Simulation summary

In4AlPAs4 (Imm2), at 4.5 GPa by HSE → lowest optical phonon frequency at Γ (imaginary shown as negative) 44.66 cm-1
Hf3SeS2 (Cmcm) by GGA-PBEsol → formation enthalpy -1.42 eV/atom
MoInO4 (I4_1md) by PET-OMat-S (machine-learned potential) → compression modulus 175 GPa
RaPdO3 (P63mc) by r²SCAN → average electron effective mass 1.24 m0
In2AgZn (Pm), on the lattice of Au2AgZn by BEEF-vdW → density of states within about 0.2 eV of the Fermi energy 0.339 states/eV per atom, Fermi-surface average of v_F 10.91 10⁵ m/s
GeC (P4_2/mnm), on the lattice of SiC by GGA-PBEsol → calculated E_g 1.94 eV
CaAlSi (I41md) by HSE → density of states within about 0.2 eV of the Fermi energy 0.292 states/eV per atom
CdS (C2) by GGA-PBEsol → cell length a 6.945 Å, b-axis lattice constant 4.011 Å, cell length c 9.416 Å, calculated density 5.487 g/cm3, avg. NN distance r_NN 2.540 Å, mean nearest-neighbour (NN) distance of sulfur for a coordination number of 4 2.547 Å; vs experiment: CdS (greenockite, hexagonal, P63mc): density = 4.82 g/cm³
Al4N3P (I-42m) by GGA-PBEsol → directional harmonic mean hole mass ⟨1/m_h*⟩⁻¹ 0.758 m0, G_VRH 86.22 GPa, Hill Young's modulus E_H 218.7 GPa, c11 245.7 GPa, c12 118.7 GPa
MgHfP2 (R-3m) by GGA-PBEsol → V/N 18.3 Å3/atom
CuAlSe2 (Pm), at 0.5 GPa by vdW-DF2 → calculated E_g^dir 0.823 eV; vs experiment: CuAlSe2 (I-42d) at ambient pressure: band gap = 2.61 eV (diffuse reflectance)
VGeO4 (I-4), -3% uniaxial strain along [001] by GGA-PBEsol → lowest optical phonon frequency at Γ (imaginary shown as negative) 118.8 cm-1
Ge9C (R3m), -1.6% uniaxial strain along [0001] by r²SCAN → cell length a 3.894 Å, cell length c 46.80 Å, calculated density 5.396 g/cm3, avg. NN distance r_NN 2.308 Å, min. Ge–1NN distance 1.976 Å, longest Ge–neighbour distance in the first coordination sphere 2.427 Å
Al3InN4 (P-43m) by PBEsol0 → calculated E_g 4.43 eV
MgHfCu4 (F-43m) by GGA-PBEsol → ν (Hill average) 0.288, longitudinal wave speed c_L in a polycrystal 4.975 km/s, transverse wave speed c_T in a polycrystalline solid 2.715 km/s, θ_D^el 374.7 K
Sr3V2O8 (R-3m), -1.2% biaxial strain in the (0001) plane by DD-RSH-CAM → calculated E_g 7.20 eV; vs experiment: unstrained Sr3V2O8 (R-3m): band gap = 3.45 eV (powder, 295 K, UV-visible diffuse reflectance)
BaCa2SeO6 (R-3), -2% biaxial strain in the (0001) plane by PBE0 (remark: without LO-TO splitting) → highest optical phonon frequency at Γ 744 cm-1
SrAg2AlGe (Imm2) by r²SCAN → calculated density 6.160 g/cm3, avg. NN distance r_NN 2.761 Å, cell length a 4.209 Å, b-axis lattice constant 4.440 Å, cell length c 11.63 Å, average Al-site bond length (4 nearest neighbors) 2.687 Å
ScHf2N3 (P-3m1) by SOGGA → V/N 11.2 Å3/atom
Ca6Se3O2 (C2/m), +1% biaxial strain in the (001) plane by DFT-LDA → lowest optical phonon frequency at Γ (imaginary shown as negative) 77.43 cm-1
CdInPSe (R3m) by GAM → θ_D^el 238.6 K
LiCaRuGa3 (R3m) by PET-OMat-S (machine-learned potential) → V/N 18.0 Å3/atom
D022 TaNi3, +2.4% biaxial strain in the (100) plane by r²SCAN-L → calculated E_g 0.00 eV
LaHgBiO (P4/nmm) by SCAN+rVV10 → V/N 23.5 Å3/atom
LiYPdSn (F-43m) by SevenNet-0 (machine-learned potential) → lowest optical phonon frequency at Γ (imaginary shown as negative) 99.83 cm-1
CuIn3Sb2Te2 (P-4m2), -2% uniaxial strain along [100] by GGA-PBEsol (remark: without LO-TO splitting) → highest optical phonon frequency at Γ 184 cm-1
Ba2LaRuO6 (R-3), +2% uniaxial strain along [11-20], other dimensions held by WC (remark: not the ground state) → magnetic moment 0.30 Bohr magnetons per atom
ordered Ga0.6In0.4As0.8Sb0.2 (Imm2) by HSE → formation enthalpy -0.35 eV/atom
PbZn3Se2Te2 (R3m), on the lattice of HgZn3Se2Te2 by HSE → calculated E_g^dir 1.456 eV
LiBr2 (P-1) by GGA-PBEsol → calculated density 3.337 g/cm3, avg. NN distance r_NN 2.492 Å, cell length a 4.325 Å, b-axis lattice constant 4.479 Å, cell length c 9.896 Å, average distance from the Br site to its first coordination shell 2.638 Å
Nb3CuAu2Zn6 (Cmmm) by HSE → formation enthalpy -0.16 eV/atom
Nb3Pd (Pm-3n) by DFT-LDA → ν (Hill average) 0.343, longitudinal wave speed c_L in a polycrystal 5.772 km/s, transverse wave speed c_T in a polycrystalline solid 2.824 km/s, θ_D^el 368.9 K